DFT results

- ScGaGe (No. 63): hybrid DFT (HSE06) calculated Eg 0.00 eV
- NaCaP (No. 216): hybrid DFT (HSE06) calculated Eg 2.60 eV
- Ti2NbCo3 (No. 38): DFT (PBEsol) calculated Eg 0.00 eV
- NbCoNiCu (No. 47): hybrid DFT (HSE06) calculated Eg 0.00 eV
- K3BP2 (C2/c): hybrid DFT (HSE06) calculated Eg 2.35 eV
- C3H9ClSn (P21/m), at 1 GPa: DFT-LDA calculated Eg 4.84 eV
- MnNiSi (No. 194), at 3 GPa: DFT-LDA calculated Eg 0.00 eV
- SrMg2Au2Al2 (No. 166): HISS calculated Eg 0.00 eV
- TeS2 (No. 166): DFT-LDA calculated Eg 0.20 eV
- GeSe2 (I-42d), on the lattice of GeS2: evGW0@r2SCAN calculated Eg 1.89 eV; vs expt.: unstrained GeSe2 (amorphous): optical gap 2.18 eV (298 K, Tauc gap)
- SrPd2Si2 (No. 129): HSEsol calculated Eg 0.00 eV
- GaAl4B3Sb8 (No. 8): DFT (PBEsol) calculated Eg 0.00 eV
- As4SiS8 (No. 216), at 4.5 GPa: TASK calculated Eg 1.64 eV
- Xe (No. 194), at 2 GPa: DD-RSH-CAM calculated Eg 9.57 eV; vs expt.: Xe (solid) at ambient pressure: band gap 9.3 eV (at normal density)
- LuCo2As2 (No. 139): HSE03 calculated Eg 0.00 eV
- Ba3PbO5 (P-43m): evGW0@r2SCAN calculated Eg 1.91 eV
- La2Cu2O5 (No. 55), -0.8% biaxial strain in the (100) plane: DFT (PBEsol) calculated Eg 0.00 eV
- Fe6SiN2 (No. 162), at 15 GPa: SOGGA calculated Eg 0.00 eV
- MgCdZnSe3 (No. 186), at 6 GPa: hybrid DFT (HSE06) calculated Eg 2.35 eV
- Hf2S (No. 194), -0.8% uniaxial strain along [1-100]: HSE12s+SOC calculated Eg 0.00 eV
- InGa3P4 (No. 156), -1% biaxial strain in the (10-10) plane: hybrid DFT (HSE06) calculated Eg 1.66 eV
- Ba5SrTi4O14 (No. 38), at 4.5 GPa: r2SCAN-L calculated Eg 2.09 eV
- BaO (No. 221), on the lattice of SrO: hybrid DFT (HSE06) calculated Eg 2.96 eV; vs expt.: unstrained BaO (Fm-3m): band gap 4.2 eV (single crystal)
- Cd4MnPd5 (No. 123), spins alternating (001) planes: hybrid DFT (HSE06) calculated Eg 0.00 eV
- Ba2SnTiO6 (No. 225): DFT (r2SCAN) calculated Eg 3.40 eV
- In2BiSb (No. 11), -0.75% biaxial strain in the (100) plane: DFT (PBEsol) calculated Eg 0.00 eV
- BaTiIrGa (No. 216): DFT (r2SCAN) (remark: doubtful: the gap is so narrow that the bands may be crossed or inverted) calculated Eg 0.10 eV
- cubic ZnO2: DFT (r2SCAN) calculated Eg 2.79 eV; vs expt.: ZnO2 (Pa-3): band gap 4.6 eV (nanostructure, optical absorption)
- Co2NiSi2 (No. 160): hybrid DFT (HSE06) calculated Eg 0.00 eV
- InBiSe2 (R3m): DSH (remark: doubtful: the k-points may have missed a band edge, or a crossing of bands) calculated Eg 0.60 eV
- AlSbSiS (No. 156): sX-LDA calculated Eg 1.04 eV
- MoVPt2Se8 (P2/m): hybrid DFT (HSE06) calculated Eg 0.00 eV